DFT results

When TaInO4 in Cmmm is calculated with LDA, the density is 8.28 g/cc and the energy above the lowest-energy combination of other phases is 50 meV atom⁻¹.
When YSmGe2 in Cmcm is calculated with r2SCAN (remark: 4f moments left out; the magnetic order is undecided), the maximum local magnetic moment is 0.03 μ_B, the saturation magnetisation μ_0M_s is 0.02 T and the unsigned degree of spin polarisation at EF is 11 %.
We ran r2SCAN on Pd3ScY2 in Cmcm and found that its formation enthalpy is -0.9 eV atom⁻¹.
When ordered Mg0.5Cd0.5S in I-42d is calculated with r2SCAN, the magnetic moment is 0.0 μ_B/atom.
When Ge3F8 in P21/c is calculated with r2SCAN+rVV10, the bulk modulus B0 is 31 GPa.
We ran HSEsol on RuBi3Ag20F32 in I-4 and found that its volume per atom is 14 Å^3/atom.
We ran r2SCAN on the (100) surface of rock-salt HfN in Fm-3m (slab: large) and found that its adsorption energy E_ads of H at the r2SCAN level is -0.70 eV.
When BaZr2GeO in P4/nmm is calculated with r2SCAN, the G-modulus is 42 GPa and the Young modulus is 109 GPa.
When PtIn in C2/m is calculated with r2SCAN, the G-modulus is 45 GPa and the Young modulus is 123 GPa.
We ran r2SCAN+rVV10 on CdHg2TeSe2 in Cmc21 and found that its elongation of the Wulff shape is 1.42, its flatness of the equilibrium crystal shape is 1.05, its percentage area of the main crystallographic form in the equilibrium habit is 26 %, its area-averaged γ of the equilibrium crystal shape (ECS) is 0.32 J/m^2, its formation energy of a 5 nm nanoparticle is -0.257 eV atom⁻¹ and its sphericity of the equilibrium crystal shape is 0.91.
When Ca2Si in P63/mmc is calculated with HSE06+D3, the formation enthalpy is 0.0 eV atom⁻¹. In experiments on Ca2Si (Pnma), the formation enthalpy is -168 kJ/mol, or -0.5804 eV/atom (powder, 298 K, Knudsen effusion mass spectrometry and microbalance).
When Ir2FrB2 in I4/mmm is calculated with r2SCAN+rVV10, the magnetic moment is 0.0 μ_B/atom.
When the (011) facet of Ag9Mg5 in Pmma is calculated with r2SCAN, the electron work function is 4.0 eV.
When Co7W in P-6m2 is calculated with r2SCAN, the density is 11.17 g/cc, the energy above the lowest-energy combination of other phases is 161 meV atom⁻¹, the crystal binding energy relative to isolated atoms is 4.97 eV atom⁻¹ and the N(EF) is 0.96 per eV per atom.
When Ir2MnHf in Fm-3m is calculated with r2SCAN, the G-modulus is 73 GPa and the Young modulus is 196 GPa.
We ran r2SCAN+rVV10 on the (110) surface of Sr4SiP4 in P-43n and found that its surface energy per unit area is 1.2 J/m^2.
We ran r2SCAN on Th5AgIn2 in I4/mcm and found that its density is 10.50 g/cc, its energy above the lowest-energy combination of other phases is 86 meV atom⁻¹, its crystal binding energy relative to isolated atoms is 4.83 eV atom⁻¹ and its N(EF) is 1.18 per eV per atom.
We ran r2SCAN+rVV10 on Hf12CsB16Sb8 in P-3m1 and found that its G-modulus is 35 GPa and its Young modulus is 89 GPa.
We ran a learned potential, on slabs that it relaxed and DFT didn't on NiZn2Mg5O8 in P4/mmm (face: (0 0 1)) and found that its area-weighted surface energy of the Wulff shape (MLIP-relaxed slabs, no DFT relaxation) is 1.07 J/m^2, its Wulff area fraction of the main facet family from slabs relaxed with a machine-learning potential but not with DFT is 65 %, its equilibrium crystal shape (ECS) flatness (slabs relaxed by ML potential, not DFT) is 1.08, its equilibrium crystal shape (ECS) elongation from MLFF-relaxed slabs without DFT relaxation is 1, its Wulff shape sphericity (MLIP-relaxed slabs, no DFT relaxation) is 0.81 and its A({001})/A_total in the Wulff construction (slabs relaxed by MLIP only, not DFT) is 35 %.
We ran r2SCAN on the (010) facet of Ba24IrO24B8P7 in Cm and found that its surface energy per unit area is 0.8 J/m^2.
When VTlTeO6 in P-31c is calculated with r2SCAN, the calculated minimum direct band gap is 0.48 eV.
We ran HSE06 on Ta2Sr3O8 in Pc and found that its formation enthalpy is -3.1 eV atom⁻¹.
When Sb2O5 in C2/c is calculated with HSE06, the magnetic moment is 0.0 μ_B/atom.
When Ga4BeLiAs5 in I-4 is calculated with r2SCAN, the formation enthalpy is -0.5 eV atom⁻¹.